{"compound": "niobium diselenide (NbSe2)", "system": "nanosheet", "method": "DFT-PBEsol", "mean distance to the nearest neighbour [Å]": 2.586, "height between the outermost atoms [Å]": 3.341, "lattice constant a [Å]": 3.420, "mean distance from the Se site to its 3 nearest neighbours [Å]": 2.586}
{"compound": "CdHgSeTe", "space_group": "Pmm2, No. 25", "method": "Stillinger-Weber (force field)", "volume [Å³/atom]": 31}
{"compound": "CaMg4Co", "space_group": "Cmmm, No. 65", "method": "DFT-PBE", "formation energy [eV/atom]": 0.1}
{"compound": "hexagonal BaVSe3", "system": "in the ferromagnetic phase", "expt.": "BaVSe3 (P63/mmc): volume = 24.87 Å³/atom (diffraction)", "method": "DFT-PBE", "volume [Å³/atom]": 25}
{"compound": "W2MoCrC4", "space_group": "Pmm2", "method": "DFT-PBEsol", "density of states within about 0.2 eV of the Fermi level [states/eV per atom]": 0.219}
{"compound": "C15 ZrMo2", "system": "+1.6% (001) biaxial strain", "method": "r²SCAN+rVV10", "density of states within about 0.2 eV of the Fermi level [states/eV per atom]": 0.523}
{"compound": "PtNiSi2", "space_group": "Pmn2_1, No. 31", "method": "RPBE", "density of states within about 0.2 eV of the Fermi level [states/eV per atom]": 0.272}
{"compound": "Ru5Pt", "space_group": "P-6m2, No. 187", "method": "DFT (LDA)", "density of states within about 0.2 eV of the Fermi level [states/eV per atom]": 0.904}
{"compound": "Na2HgO2", "space_group": "I4/mmm, No. 139", "system": "+2.4% shear, axes [100] and [001]", "method": "GW (G₀W₀@PBEsol)", "calculated band gap [eV]": 3.5}
{"compound": "NiAg3Al3", "space_group": "Cm", "method": "DFT-PBEsol", "density [g/cm³]": 7.389, "mean distance to the nearest neighbour [Å]": 2.552, "lattice constant a [Å]": 10.47, "lattice constant b [Å]": 2.949, "lattice constant c [Å]": 6.861, "β of the conventional cell [°]": 100.5}
{"compound": "MoVS3Se", "space_group": "P3m1, No. 156", "system": "-2.4% (0001) biaxial strain", "method": "DFT (LDA)", "density of states within about 0.2 eV of the Fermi level [states/eV per atom]": 0.519, "largest spin moment on one atom [μB]": 0.000}
{"compound": "TaWC2", "space_group": "P4/mmm", "system": "+1.2% biaxial strain in the (001) plane", "method": "DFT-PBE", "calculated band gap [eV]": 0.0}
{"compound": "Li2ScTaS4", "space_group": "P2/m", "system": "+3% uniaxial strain along [010], other dimensions held", "method": "optB88-vdW", "calculated band gap [eV]": 0.0}
{"compound": "WMoC2", "space_group": "P6_3/mmc, No. 194", "system": "+1.5% biaxial strain in (0001), no Poisson relaxation", "method": "DFT-PBE", "density of states within about 0.2 eV of the Fermi level [states/eV per atom]": 0.309}
{"compound": "zinc blende aluminum antimonide", "system": "+3% biaxial strain in (001), no Poisson relaxation", "method": "DFT (LDA)", "lowest optical phonon at the zone centre (negative if imaginary) [cm⁻¹]": 294.2}
{"compound": "MgCdS2", "space_group": "P3m1, No. 156", "method": "PBE+D4", "calculated smallest direct gap [eV]": 2.015}